HSE06 hybrid DFT run on ScIn2YN4 (R3m) finished: calculated minimum direct energy gap = 2.518 eV
GGA-PBEsol run on MgZnO2 (Pmn21), (001)-plane biaxial strain: +1.6%, cell clamped out of plane finished: calculated minimum direct energy gap = 1.663 eV; vs experiment: MgZnO2 (alloy, P63mc): band gap = 4.5 eV (film)